Simulation summary

InAs / r2SCAN+rVV10 / formation energy per atom: -0.36 eV/atom; vs experimental value: formation enthalpy -58.6 kJ/mol (298 K)
Ag₂GeS₃ (space group Cmc2₁) / r2SCAN-L / formation energy per atom: -0.28 eV/atom; vs experimental value: formation enthalpy -198 kJ/mol (298 K, EMF)
Eu3S4 (space group I-43d) / vdW-DF2 / formation energy per atom: -2.10 eV/atom
YAg (space group Pm-3m) / BEEF-vdW / formation energy per atom: -0.33 eV/atom; vs experimental value: formation enthalpy -53.6 kJ/mol
kesterite-type Cu₂ZnSnS₄ / vdW-DF2 / formation energy per atom: -0.54 eV/atom; vs experimental value: formation enthalpy -468 kJ/mol, or -0.606 eV per atom (at 298 K, by reaction calorimetry from simple sulphides)
β-Ga₂O₃ (space group C2/m) / PET-OMATPES (a learned potential that was trained on r2SCAN), at its own relaxed structure and not DFT's / formation energy per atom: -2.06 eV/atom; vs experimental value: formation enthalpy -1079 kJ/mol
skutterudite EuRu₄Sb₁₂ / LAK / formation energy per atom: -0.30 eV/atom
chromite (FeCr₂O₄) / PET-OMATPES (a learned potential that was trained on r2SCAN), at its own relaxed structure and not DFT's / formation energy per atom: -2.18 eV/atom; vs experimental value: formation enthalpy -1444.7 kJ/mol (chromite, 298 K)
Na₃MoO₄Cl (space group P4/nmm) / revTPSS / formation energy per atom: -1.99 eV/atom
galaxite (MnAl₂O₄) / r2SCANh / formation energy per atom: -3.00 eV/atom; vs experimental value: formation enthalpy -501.4 kcal/mol (spinel, 298 K)
tetragonal KO₂ / PET-OMATPES (a learned potential that was trained on r2SCAN), at its own relaxed structure and not DFT's / formation energy per atom: -0.96 eV/atom; vs experimental value: formation enthalpy -284.5 kJ/mol (tetragonal, 298 K)
bismuthinite (Bi2S3) (space group Pnma) / BLYP (remark: it relaxed far from the starting structure) / formation energy per atom: -0.33 eV/atom; vs experimental value: formation enthalpy -143.1 kJ/mol, or -0.2966 eV/atom (298 K, tabulated standard enthalpy of formation)